Calculated properties

1. Cd₂ZnBe₇Te₁₀ (P-4m2, #115), temperature: 300: Boltzmann equation in r²SCAN+rVV10 directionally averaged lattice thermal conductivity κ_L at 300 K from the r2SCAN phonon BTE 8.00 W/(m K), κ_lat along the lowest-conductivity axis (T = 300 K, r2SCAN+rVV10) 2.83 W/(m K), lattice thermal conductivity anisotropy κ_max/κ_min at 300 K (dispersion-corrected r2SCAN) 3.7, mode-averaged phonon linewidth normalized by frequency at 300 K in r2SCAN with van der Waals corrections 0.9 %, off-diagonal fraction κ_OD/κ_L at 300 K (BTE, r2SCAN) 2.11 %
2. MgSi12C12 (P3m1), temperature: 300: Boltzmann equation in r²SCAN directionally averaged lattice thermal conductivity κ_L at 300 K from the r2SCAN phonon BTE 121.74 W/(m K), κ_lat along the lowest-conductivity axis (T = 300 K, r²SCAN) 57.76 W/(m K), ratio of the largest to the smallest principal lattice thermal conductivity at 300 K calculated with r2SCAN 2.7, mean phonon Γ/ω (r2SCAN, 300 K) 0.2 %, off-diagonal fraction κ_OD/κ_L at 300 K (BTE, r2SCAN) 0.37 %
3. CsHgGaTe₃ (C2/c, #15), temperature: 300: Boltzmann equation in r²SCAN directionally averaged lattice thermal conductivity κ_L at 300 K from the r2SCAN phonon BTE 0.28 W/(m K), lattice thermal conductivity along the least conductive direction at 300 K (BTE, r2SCAN) 0.16 W/(m K), r2SCAN Boltzmann-transport lattice thermal conductivity anisotropy (highest/lowest direction) at 300 K 2.24, mean phonon Γ/ω (r2SCAN, 300 K) 7.1 %, off-diagonal share of κ_lat at 300 K with the r2SCAN meta-GGA 44 %
4. zinc-blende MgSe (F-43m), temperature: 300, grain: 20: Boltzmann equation in r²SCAN directionally averaged lattice thermal conductivity κ_L at 300 K from the r2SCAN phonon BTE 26.87 W/(m K), lattice thermal conductivity along the least conductive direction at 300 K (BTE, r2SCAN) 26.87 W/(m K), r2SCAN Boltzmann-transport lattice thermal conductivity anisotropy (highest/lowest direction) at 300 K 1.00, mean relative phonon linewidth at 300 K (BTE, r2SCAN) 0.74 %, off-diagonal fraction κ_OD/κ_L at 300 K (BTE, r2SCAN) 0.65 %, average lattice thermal conductivity at 300 K for a grain size of 20 nm (r2SCAN) 5.5 W/(m K)
5. Ga₂Te₅ (I4/m, #87), temperature: 300: Boltzmann equation in r²SCAN+rVV10 directionally averaged lattice thermal conductivity κ_L at 300 K from the r2SCAN phonon BTE 3.12 W/(m K), lattice thermal conductivity along the least conductive direction at 300 K (BTE, r2SCAN) 2.55 W/(m K), r2SCAN Boltzmann-transport lattice thermal conductivity anisotropy (highest/lowest direction) at 300 K 1.66, mean relative phonon linewidth at 300 K (BTE, r2SCAN) 1.16 %, off-diagonal fraction κ_OD/κ_L at 300 K (BTE, r2SCAN) 1.54 %
6. Ag₂MgSiTe₄ (I-42m, #121), temperature: 300: Boltzmann equation in r²SCAN directionally averaged lattice thermal conductivity κ_L at 300 K from the r2SCAN phonon BTE 1.16 W/(m K), lattice thermal conductivity along the least conductive direction at 300 K (BTE, r2SCAN) 0.91 W/(m K), r2SCAN Boltzmann-transport lattice thermal conductivity anisotropy (highest/lowest direction) at 300 K 1.41, mean phonon Γ/ω (r2SCAN, 300 K) 3.9 %, off-diagonal fraction κ_OD/κ_L at 300 K (BTE, r2SCAN) 7.94 %
7. chalcopyrite BeSiN₂ (I-42d, #122), temperature: 300, grain: 20: Boltzmann equation in r²SCAN directionally averaged lattice thermal conductivity κ_L at 300 K from the r2SCAN phonon BTE 179.07 W/(m K), lattice thermal conductivity along the least conductive direction at 300 K (BTE, r2SCAN) 166.28 W/(m K), r2SCAN Boltzmann-transport lattice thermal conductivity anisotropy (highest/lowest direction) at 300 K 1.23, mean relative phonon linewidth at 300 K (BTE, r2SCAN) 0.15 %, off-diagonal fraction κ_OD/κ_L at 300 K (BTE, r2SCAN) 0.35 %, average lattice thermal conductivity at 300 K for a grain size of 20 nm (r2SCAN) 26.5 W/(m K)
8. ZrSiO4 (I41/amd), temperature: 300, grain: 20: Boltzmann equation in r²SCAN directionally averaged lattice thermal conductivity κ_L at 300 K from the r2SCAN phonon BTE 21.52 W/(m K), lattice thermal conductivity along the least conductive direction at 300 K (BTE, r2SCAN) 20.19 W/(m K), r2SCAN Boltzmann-transport lattice thermal conductivity anisotropy (highest/lowest direction) at 300 K 1.20, mean relative phonon linewidth at 300 K (BTE, r2SCAN) 0.89 %, off-diagonal fraction κ_OD/κ_L at 300 K (BTE, r2SCAN) 1.67 %, average lattice thermal conductivity at 300 K for a grain size of 20 nm (r2SCAN) 7.4 W/(m K) [measured: thermal conductivity = 6.1 W/(m K) (zircon, ceramic)]
9. Ca₃Sb₂ (Pnma, #62), temperature: 300: Boltzmann equation in r²SCAN directionally averaged lattice thermal conductivity κ_L at 300 K from the r2SCAN phonon BTE 1.70 W/(m K), lattice thermal conductivity along the least conductive direction at 300 K (BTE, r2SCAN) 1.36 W/(m K), r2SCAN Boltzmann-transport lattice thermal conductivity anisotropy (highest/lowest direction) at 300 K 1.53, mean relative phonon linewidth at 300 K (BTE, r2SCAN) 1.95 %, off-diagonal fraction κ_OD/κ_L at 300 K (BTE, r2SCAN) 11.49 %
10. LaIr₄Sn₂GeSb₉ (P1, #1), temperature: 300: Boltzmann equation in r²SCAN+rVV10 directionally averaged lattice thermal conductivity κ_L at 300 K from the r2SCAN phonon BTE 3.00 W/(m K), lattice thermal conductivity along the least conductive direction at 300 K (BTE, r2SCAN) 2.86 W/(m K), r2SCAN Boltzmann-transport lattice thermal conductivity anisotropy (highest/lowest direction) at 300 K 1.10, mean relative phonon linewidth at 300 K (BTE, r2SCAN) 0.89 %, off-diagonal fraction κ_OD/κ_L at 300 K (BTE, r2SCAN) 4.62 %
11. ScSe2 (C2/m), temperature: 300: Boltzmann equation in r²SCAN directionally averaged lattice thermal conductivity κ_L at 300 K from the r2SCAN phonon BTE 5.77 W/(m K), κ_lat along the lowest-conductivity axis (T = 300 K, r²SCAN) 2.80 W/(m K), ratio of the largest to the smallest principal lattice thermal conductivity at 300 K calculated with r2SCAN 2.7, mean phonon Γ/ω (r2SCAN, 300 K) 1.6 %, off-diagonal fraction κ_OD/κ_L at 300 K (BTE, r2SCAN) 2.21 %
12. NbBO4 (I41/amd), temperature: 300: Boltzmann equation in r²SCAN directionally averaged lattice thermal conductivity κ_L at 300 K from the r2SCAN phonon BTE 38.44 W/(m K), lattice thermal conductivity along the least conductive direction at 300 K (BTE, r2SCAN) 34.56 W/(m K), r2SCAN Boltzmann-transport lattice thermal conductivity anisotropy (highest/lowest direction) at 300 K 1.34, mean relative phonon linewidth at 300 K (BTE, r2SCAN) 0.65 %, off-diagonal fraction κ_OD/κ_L at 300 K (BTE, r2SCAN) 1.22 %
13. YIn₁₁N₁₂ (Cm, #8), temperature: 300, grain: 20: Boltzmann equation in r²SCAN+rVV10 directionally averaged lattice thermal conductivity κ_L at 300 K from the r2SCAN phonon BTE 59.40 W/(m K), lattice thermal conductivity along the least conductive direction at 300 K (BTE, r2SCAN) 55.92 W/(m K), r2SCAN Boltzmann-transport lattice thermal conductivity anisotropy (highest/lowest direction) at 300 K 1.13, mean relative phonon linewidth at 300 K (BTE, r2SCAN) 0.25 %, orientationally averaged lattice contribution to the thermal conductivity for a crystallite size of 20 nm at 300 K (vdW-corrected r2SCAN) 9.05 W/(m K)
14. Mg₃Ge₂Te₆ (P-31c, #163), temperature: 300: Boltzmann equation in r²SCAN directionally averaged lattice thermal conductivity κ_L at 300 K from the r2SCAN phonon BTE 1.31 W/(m K), lattice thermal conductivity along the least conductive direction at 300 K (BTE, r2SCAN) 0.86 W/(m K), r2SCAN Boltzmann-transport lattice thermal conductivity anisotropy (highest/lowest direction) at 300 K 1.79, mean phonon Γ/ω (r2SCAN, 300 K) 3.5 %, off-diagonal share of κ_lat at 300 K with the r2SCAN meta-GGA 13 %
15. Na₅SrNbP₄ (Cmc2₁, #36), temperature: 300: Boltzmann equation in r²SCAN directionally averaged lattice thermal conductivity κ_L at 300 K from the r2SCAN phonon BTE 1.34 W/(m K), lattice thermal conductivity along the least conductive direction at 300 K (BTE, r2SCAN) 1.11 W/(m K), r2SCAN Boltzmann-transport lattice thermal conductivity anisotropy (highest/lowest direction) at 300 K 1.39, mean relative phonon linewidth at 300 K (BTE, r2SCAN) 2.90 %, off-diagonal fraction κ_OD/κ_L at 300 K (BTE, r2SCAN) 17.04 %
16. Tl₃AsSe₃ (P2₁3, #198), temperature: 300: Boltzmann equation in r²SCAN+rVV10 directionally averaged lattice thermal conductivity κ_L at 300 K from the r2SCAN phonon BTE 0.31 W/(m K), lattice thermal conductivity along the least conductive direction at 300 K (BTE, r2SCAN) 0.31 W/(m K), r2SCAN Boltzmann-transport lattice thermal conductivity anisotropy (highest/lowest direction) at 300 K 1.00, mean relative phonon linewidth at 300 K (BTE, r2SCAN) 6.75 %, off-diagonal fraction κ_OD/κ_L at 300 K (BTE, r2SCAN) 47.43 % [measured: Tl3AsSe3 (R3m): thermal conductivity = 0.35 W/(m K) (295 K)]
17. Ag₂ZnSnS₄ (I-4, #82), temperature: 300: Boltzmann equation in r²SCAN+rVV10 directionally averaged lattice thermal conductivity κ_L at 300 K from the r2SCAN phonon BTE 0.70 W/(m K), lattice thermal conductivity along the least conductive direction at 300 K (BTE, r2SCAN) 0.65 W/(m K), r2SCAN Boltzmann-transport lattice thermal conductivity anisotropy (highest/lowest direction) at 300 K 1.11, mode-averaged phonon linewidth normalized by frequency at 300 K in r2SCAN with van der Waals corrections 3.6 %, off-diagonal fraction κ_OD/κ_L at 300 K (BTE, r2SCAN) 15.82 %
18. ZnSb₂ (Pna2₁, #33), temperature: 300: Boltzmann equation in r²SCAN directionally averaged lattice thermal conductivity κ_L at 300 K from the r2SCAN phonon BTE 6.94 W/(m K), lattice thermal conductivity along the least conductive direction at 300 K (BTE, r2SCAN) 6.20 W/(m K), r2SCAN Boltzmann-transport lattice thermal conductivity anisotropy (highest/lowest direction) at 300 K 1.24, mean relative phonon linewidth at 300 K (BTE, r2SCAN) 0.79 %, off-diagonal fraction κ_OD/κ_L at 300 K (BTE, r2SCAN) 0.77 %
19. scheelite-type PbWO₄ (I4₁/a, #88), temperature: 300: Boltzmann equation in r²SCAN directionally averaged lattice thermal conductivity κ_L at 300 K from the r2SCAN phonon BTE 1.41 W/(m K), lattice thermal conductivity along the least conductive direction at 300 K (BTE, r2SCAN) 1.37 W/(m K), r2SCAN Boltzmann-transport lattice thermal conductivity anisotropy (highest/lowest direction) at 300 K 1.05, mean relative phonon linewidth at 300 K (BTE, r2SCAN) 4.18 %, off-diagonal fraction κ_OD/κ_L at 300 K (BTE, r2SCAN) 22.68 %
20. SrLaAlSiO₆ (F-43m, #216), temperature: 300: Boltzmann equation in r²SCAN directionally averaged lattice thermal conductivity κ_L at 300 K from the r2SCAN phonon BTE 13.16 W/(m K), κ_lat along the lowest-conductivity axis (T = 300 K, r²SCAN) 13.2 W/(m K), r2SCAN Boltzmann-transport lattice thermal conductivity anisotropy (highest/lowest direction) at 300 K 1.00, mean relative phonon linewidth at 300 K (BTE, r2SCAN) 1.70 %, off-diagonal fraction κ_OD/κ_L at 300 K (BTE, r2SCAN) 6.00 %
21. RbAlSi7P2 (P21/m), temperature: 300: Boltzmann equation in r²SCAN directionally averaged lattice thermal conductivity κ_L at 300 K from the r2SCAN phonon BTE 11.51 W/(m K), κ_lat along the lowest-conductivity axis (T = 300 K, r²SCAN) 2.82 W/(m K), ratio of the largest to the smallest principal lattice thermal conductivity at 300 K calculated with r2SCAN 6.1, mean phonon Γ/ω (r2SCAN, 300 K) 0.6 %, off-diagonal fraction κ_OD/κ_L at 300 K (BTE, r2SCAN) 2.33 %
22. HgAl₂GeAs₄ (I-42m, #121), temperature: 300, grain: 50: Boltzmann equation in r²SCAN+rVV10 directionally averaged lattice thermal conductivity κ_L at 300 K from the r2SCAN phonon BTE 6.31 W/(m K), lattice thermal conductivity along the least conductive direction at 300 K (BTE, r2SCAN) 5.40 W/(m K), r2SCAN Boltzmann-transport lattice thermal conductivity anisotropy (highest/lowest direction) at 300 K 1.25, mean relative phonon linewidth at 300 K (BTE, r2SCAN) 0.85 %, off-diagonal fraction κ_OD/κ_L at 300 K (BTE, r2SCAN) 1.18 %, orientationally averaged lattice contribution to the thermal conductivity for a crystallite size of 50 nm at 300 K (vdW-corrected r2SCAN) 2.7 W/(m K)
23. NaLaMn₂As₂O (P4/nmm, #129), temperature: 300: Boltzmann equation in r²SCAN (remark: without scattering by spins) directionally averaged lattice thermal conductivity κ_L at 300 K from the r2SCAN phonon BTE 6.13 W/(m K), κ_lat along the lowest-conductivity axis (T = 300 K, r²SCAN) 1.88 W/(m K), ratio of the largest to the smallest principal lattice thermal conductivity at 300 K calculated with r2SCAN 4.4
24. K₂ZnSnTe₄ (I-42m, #121), temperature: 300: Boltzmann equation in r²SCAN+rVV10 directionally averaged lattice thermal conductivity κ_L at 300 K from the r2SCAN phonon BTE 1.54 W/(m K), lattice thermal conductivity along the least conductive direction at 300 K (BTE, r2SCAN) 1.03 W/(m K), r2SCAN Boltzmann-transport lattice thermal conductivity anisotropy (highest/lowest direction) at 300 K 2.51, mode-averaged phonon linewidth normalized by frequency at 300 K in r2SCAN with van der Waals corrections 2.3 %, relative coherence contribution to the lattice thermal conductivity at 300 K (dispersion-corrected r2SCAN) 4.00 %
25. Ca₃Zn₃Sb₄ (I-43d, #220), temperature: 300: Boltzmann equation in r²SCAN directionally averaged lattice thermal conductivity κ_L at 300 K from the r2SCAN phonon BTE 0.79 W/(m K), lattice thermal conductivity along the least conductive direction at 300 K (BTE, r2SCAN) 0.79 W/(m K), r2SCAN Boltzmann-transport lattice thermal conductivity anisotropy (highest/lowest direction) at 300 K 1.00, mean relative phonon linewidth at 300 K (BTE, r2SCAN) 3.80 %, off-diagonal fraction κ_OD/κ_L at 300 K (BTE, r2SCAN) 34.78 %
26. triclinic RuP₄, temperature: 300: Boltzmann equation in r²SCAN directionally averaged lattice thermal conductivity κ_L at 300 K from the r2SCAN phonon BTE 27.40 W/(m K), lattice thermal conductivity along the least conductive direction at 300 K (BTE, r2SCAN) 25.71 W/(m K), r2SCAN Boltzmann-transport lattice thermal conductivity anisotropy (highest/lowest direction) at 300 K 1.11, mean relative phonon linewidth at 300 K (BTE, r2SCAN) 0.30 %, off-diagonal fraction κ_OD/κ_L at 300 K (BTE, r2SCAN) 0.48 %
27. AuAlSnTe₄ (I-4, #82), temperature: 300: Boltzmann equation in r²SCAN+rVV10 directionally averaged lattice thermal conductivity κ_L at 300 K from the r2SCAN phonon BTE 0.91 W/(m K), lattice thermal conductivity along the least conductive direction at 300 K (BTE, r2SCAN) 0.83 W/(m K), r2SCAN Boltzmann-transport lattice thermal conductivity anisotropy (highest/lowest direction) at 300 K 1.15, mean relative phonon linewidth at 300 K (BTE, r2SCAN) 2.71 %, off-diagonal fraction κ_OD/κ_L at 300 K (BTE, r2SCAN) 5.86 %
28. Si₂CS₂ (I-4m2, #119), temperature: 300: Boltzmann equation in r²SCAN+rVV10 directionally averaged lattice thermal conductivity κ_L at 300 K from the r2SCAN phonon BTE 96.93 W/(m K), κ_lat along the lowest-conductivity axis (T = 300 K, r2SCAN+rVV10) 4.01 W/(m K), r2SCAN Boltzmann-transport lattice thermal conductivity anisotropy (highest/lowest direction) at 300 K 35.75, mode-averaged phonon linewidth normalized by frequency at 300 K in r2SCAN with van der Waals corrections 0.3 %, off-diagonal fraction κ_OD/κ_L at 300 K (BTE, r2SCAN) 0.00 %
29. Be₂SiO₄ (Pc, #7), temperature: 300: Boltzmann equation in r²SCAN directionally averaged lattice thermal conductivity κ_L at 300 K from the r2SCAN phonon BTE 77.30 W/(m K), lattice thermal conductivity along the least conductive direction at 300 K (BTE, r2SCAN) 60.34 W/(m K), r2SCAN Boltzmann-transport lattice thermal conductivity anisotropy (highest/lowest direction) at 300 K 1.59, mean relative phonon linewidth at 300 K (BTE, r2SCAN) 0.33 %, off-diagonal fraction κ_OD/κ_L at 300 K (BTE, r2SCAN) 0.23 %
30. CaZrO₂ (P6₃/mmc, #194), temperature: 300: Boltzmann equation in r²SCAN directionally averaged lattice thermal conductivity κ_L at 300 K from the r2SCAN phonon BTE 27.95 W/(m K), lattice thermal conductivity along the least conductive direction at 300 K (BTE, r2SCAN) 20.38 W/(m K), r2SCAN Boltzmann-transport lattice thermal conductivity anisotropy (highest/lowest direction) at 300 K 1.56, mean relative phonon linewidth at 300 K (BTE, r2SCAN) 0.57 %, off-diagonal fraction κ_OD/κ_L at 300 K (BTE, r2SCAN) 0.54 %
31. GeAsTe (Pnna), temperature: 300: Boltzmann equation in r²SCAN+rVV10 (remark: relaxed again to a c axis 7% longer than its try's) directionally averaged lattice thermal conductivity κ_L at 300 K from the r2SCAN phonon BTE 2.28 W/(m K), lattice thermal conductivity along the least conductive direction at 300 K (BTE, r2SCAN) 0.56 W/(m K), r2SCAN Boltzmann-transport lattice thermal conductivity anisotropy (highest/lowest direction) at 300 K 5.83, mean relative phonon linewidth at 300 K (BTE, r2SCAN) 0.85 %, off-diagonal fraction κ_OD/κ_L at 300 K (BTE, r2SCAN) 3.46 %
32. Zn₂GeSe₄ (I-42m, #121), temperature: 300: Boltzmann equation in r²SCAN directionally averaged lattice thermal conductivity κ_L at 300 K from the r2SCAN phonon BTE 6.95 W/(m K), lattice thermal conductivity along the least conductive direction at 300 K (BTE, r2SCAN) 5.64 W/(m K), r2SCAN Boltzmann-transport lattice thermal conductivity anisotropy (highest/lowest direction) at 300 K 1.70, mean relative phonon linewidth at 300 K (BTE, r2SCAN) 1.00 %, off-diagonal fraction κ_OD/κ_L at 300 K (BTE, r2SCAN) 1.00 %